First-principles data

wurtzite ZnO [P63mc]
functional: revPBE
calculated least direct gap: 0.79 eV
lab value: band gap = 3.37 eV (300 K)

BaFe12O19 [P63/mmc]
functional: r²SCANh
calculated least direct gap: 2.62 eV

alpha-beryllium dibromide
functional: LAK
calculated least direct gap: 6.20 eV

beryllonite (NaBePO4) [P21/c]
functional: r²SCANh
calculated least direct gap: 7.50 eV

spinel zinc gallium oxide, single point on the r2SCAN geometry
functional: G0W0@HSE06
calculated least direct gap: 5.66 eV

In(OH)3 (indium(III) hydroxide) [R-3, No. 148], single point on the r2SCAN geometry
functional: TASK
calculated least direct gap: 5.03 eV
lab value: In(OH)3 (cubic, Im-3): band gap = 4.99 eV (powder, UV-vis diffuse reflectance)

antimonselite (antimony(III) selenide)
functional: HSE06+D3
calculated least direct gap: 1.35 eV
lab value: smallest direct gap = 1.17 eV (orthorhombic, 298 K)

cubic boron monoarsenide
functional: RPBE
calculated least direct gap: 3.23 eV
lab value: smallest direct gap = 4.12 eV (298 K, ellipsometry)

FeAl2O4 (iron(II) aluminate) [Fd-3m, No. 227]
functional: HSE06+D3
remark: D3 may have made this false
calculated least direct gap: 3.72 eV

CsDyTe3Zn [Cmcm, No. 63]
functional: r²SCAN0
remark: 4f levels left out
calculated least direct gap: 3.04 eV
lab value: band gap = 2.12 eV (orthorhombic, approximate)

gamma-silver tungsten oxide
functional: HSEsol
calculated least direct gap: 3.20 eV
lab value: band gap = 3.21 eV (powder, diffuse reflectance)

BaY2CuO5 [Pnma]
functional: DFT-HSE06
calculated least direct gap: 3.78 eV

AlN [F-43m]
functional: optB86b-vdW
calculated least direct gap: 4.14 eV
lab value: AlN (F-43m): smallest direct gap = 5.93 eV (film, spectroscopic ellipsometry)

K2ReH9 [P-62m], on the r2SCAN structure
functional: PBEsol-1/2
calculated least direct gap: 7.62 eV

pyrope (Al2Mg3O12Si3)
functional: DFT-HSE06
calculated least direct gap: 7.12 eV
lab value: band gap = 8.7 eV (pyrope, 300 K, normal-incidence specular reflectance)

1:2 ordered perovskite barium magnesium tantalum oxide, single point on the r2SCAN geometry
functional: r²SCAN0
calculated least direct gap: 6.15 eV

tetragonal scheelite BiVO4 [I41/a], on the r2SCAN structure
functional: an optimally tuned hybrid with spin-orbit coupling
calculated least direct gap: 3.26 eV

wurtzite cadmium(II) sulfide
functional: DFT-PBEsol
calculated least direct gap: 1.10 eV
lab value: band gap = 2.42 eV (hexagonal)

Bi2WO6 (BWO) [Pca21, No. 29], single point on the r2SCAN geometry
functional: B3LYP
calculated least direct gap: 3.74 eV

β-cadmium tellurite
functional: B3LYP
calculated least direct gap: 4.31 eV

alpha-strontium metatantalate, single point on the r2SCAN geometry
functional: LAK
calculated least direct gap: 4.05 eV
lab value: band gap = 4.4 eV (orthorhombic)

orthorhombic tin(II) selenide [Pnma, No. 62], based on the r²SCAN-rVV10 crystal structure
functional: TASK
calculated least direct gap: 1.77 eV
lab value: smallest direct gap = 1.07 eV (orthorhombic (GeS-type, Pnma), single crystal, 20 K, photoreflectance)

HgIn2Se4 [I-4]
functional: optB88-vdW
calculated least direct gap: 0.44 eV
lab value: band gap = 1.58 eV (experimental column of Table 2)

antifluorite dimagnesium germanide [Fm-3m, No. 225], single point on the r2SCAN geometry
functional: G0W0@r²SCAN
calculated least direct gap: 1.92 eV
lab value: smallest direct gap = 1.64 eV (antifluorite, E0 transition at k = 0, tentative assignment, electroreflectance)

Ti3O5(OH)2 [C2/m]
functional: r²SCANh
calculated least direct gap: 4.57 eV
lab value: Ti3O5(OH)2 (layered trititanate, C2/m): band gap = 3.65 eV (nanostructure, UV-vis diffuse reflectance)

HgIn2Te4 [I-42m]
functional: LAK
calculated least direct gap: 0.84 eV
lab value: band gap = 0.9 eV (defect stannite, single crystal, 300 K, direct, E perpendicular to c, electroreflectance)

Sr2Bi2O5 [Pnma], on the r2SCAN structure
functional: DFT-HSE06
calculated least direct gap: 3.27 eV

CsLu7S11 [Cmce, No. 64]
functional: PBE0
calculated least direct gap: 3.68 eV

corundum-type Mg4O9Ta2, single point on the r2SCAN geometry
functional: G0W0@r²SCAN
calculated least direct gap: 6.94 eV

CdCsGdSe3 [Cmcm, No. 63]
functional: DFT-r2SCAN
calculated least direct gap: 2.54 eV
lab value: band gap = 2.6 eV (single crystal, (010) face)

Bi2CaMg2 [P-3m1, No. 164]
functional: r²SCANh
calculated least direct gap: 1.48 eV

CsB3O5 (caesium triborate) [P212121, No. 19], single point on the r2SCAN geometry
functional: HSE06 with spin-orbit coupling
calculated least direct gap: 7.25 eV
lab value: optical gap = 7.42 eV (absorption edge)